First-principles data

## ordered Ge0.375Si0.625 [P1, no. 1], Al replacing Ge (site 1 of 3), 1 in 12
RPBE results
calculated largest Eg near the Fermi energy: 0.620 eV
calculated occupied-unoccupied gap: 0.000 eV

## Al3PAs2 [I-4m2]
LDA results
calculated largest Eg near the Fermi energy: 1.343 eV
calculated occupied-unoccupied gap: 1.343 eV

## ordered Cd0.5Zn0.5Te [P3m1, no. 156], Al replacing Zn, under +1.5% of biaxial strain in the (0001) plane, 1 in 9
revTPSS results
calculated largest Eg near the Fermi energy: 0.929 eV
calculated occupied-unoccupied gap: 0.000 eV

## 1T-SSeSn
r²SCAN results
calculated largest Eg near the Fermi energy: 1.054 eV
calculated occupied-unoccupied gap: 1.054 eV
measured: SSeSn (alloy, P-3m1): band gap 1.59 eV (nanostructure, diffuse reflectance)

## Li2O6TeZr [R3, no. 146], vanadium replacing Te, 1 in 4
PBE results
calculated largest Eg near the Fermi energy: 2.654 eV
calculated occupied-unoccupied gap: 0.000 eV
measured: undoped Li2O6TeZr (R3): band gap 4.08 eV

## In3Ga2P5 [Cm], Pb substituting for In (site 2 of 3), 1 in 9
PBE results
calculated largest Eg near the Fermi energy: 0.275 eV
calculated occupied-unoccupied gap: 0.000 eV

## Al3AsGa2P4 [Cm, no. 8]
r²SCAN results
calculated largest Eg near the Fermi energy: 1.865 eV
calculated occupied-unoccupied gap: 1.865 eV

## ordered Hf0.25Ti0.75O2 [Immm, no. 71], neutral missing Ti atom (site 2 of 2), 36-atom cell
PBE results
remark: doubtful: the moment doesn't fit the electron count, so bands are partly filled on this k-mesh
calculated largest Eg near the Fermi energy: 1.063 eV
calculated occupied-unoccupied gap: 0.000 eV